Simulation summary

r2SCAN+SOC predicts that Nb3VMoC5 (Cm) has a density of states within about 0.2 eV of the Fermi level of 0.449 states/eV per atom. r2SCAN meta-GGA predicts that cubic Mg2Si (+2.4% strain applied along the [111] axis) (remark: without LO-TO splitting) has a highest zone-center phonon frequency of 288 cm⁻¹. As measured, unstrained Mg2Si (Fm-3m) has a highest zone-centre phonon of 266.9 cm⁻¹ (300 K, infrared-active TO mode). HSE06 hybrid DFT gives orthorhombic Cs2K4I5Br (#38) (applied [001]–[010] shear of +1.8%) a mean distance to the nearest neighbour of 3.514 Å and a shortest distance from K to its first shell of neighbours of 3.298 Å. HSE06 hybrid DFT predicts that tetragonal CsKCa2Bi2 intermetallic (#99) has a formation energy of -0.81 eV per atom. r2SCAN meta-GGA gives orthorhombic In5N2Sb3 (#44) (-0.8% strain applied along the [010] axis) a longest distance from N to its first shell of neighbours of 2.235 Å and a mean transverse strain of 0.384 %. SG4 gives HgCd2Te3 (Imm2) an elastic Debye temperature of 148.5 K. HSE06 hybrid DFT predicts that Ga2Al2P3Sb (Cm) has a lattice constant a of 13.21 Å, a lattice constant b of 3.987 Å, a lattice constant c of 6.906 Å, a density of 3.785 g/cm³, a mean distance to the nearest neighbour of 2.397 Å and a β of the conventional cell of 100.2 °. HSE03 gives cubic strontium molybdenum sulfide SrMoS3 (#221) a computed band gap of 0.00 eV. r2SCAN+D3(BJ) predicts that trigonal Mo3S2Te4 (#156) has a volume of 23.3 Å³ per atom. HSE06 hybrid DFT predicts that hexagonal titanium palladium silicide TiPdSi (#189) has a density of states within about 0.2 eV of the Fermi level of 0.388 states/eV per atom, a shear modulus (Hill average) of 81.11 GPa, a Young's modulus (Hill average) of 211.7 GPa, an energy relative to the Pnma structure of 45.62 meV/atom, a Poisson's ratio (Hill average) of 0.305 and a longitudinal speed of sound in a polycrystal of 6.475 km/s. r2SCAN-L gives SrMgAg5 (I-4m2) (-0.5% biaxial strain in the (001) plane) a density of states within about 0.2 eV of the Fermi level of 0.385 states/eV per atom. PET-OMat-S (machine-learned potential) gives hexagonal Mg3La3Pt2Ag intermetallic (#189) a lowest optical phonon at the zone centre (negative if imaginary) of 61.43 cm⁻¹. GGA-PBEsol gives tetragonal sodium gallium iodide Na3GaI4 (#139) (+1.5% strain applied along the [110] axis) a volume of 33.2 Å³ per atom. r2SCAN meta-GGA predicts that Ir3Ni3Cu (Cm) has a formation energy of 0.07 eV per atom. PBEsol+DMFT predicts that rhombohedral LaFeO3 (+2% strain applied along the [11-20] axis) has a largest lasting moment of a d shell in the paramagnet of 4.647 μB and a largest instantaneous moment of a d shell of 4.679 μB. PBEsol+DMFT predicts that tetragonal CoPt2Cu intermetallic (#123) has a largest lasting moment of a d shell in the paramagnet of 1.367 μB, a largest instantaneous moment of a d shell of 1.812 μB and a mass enhancement of the quasiparticles of 2.531.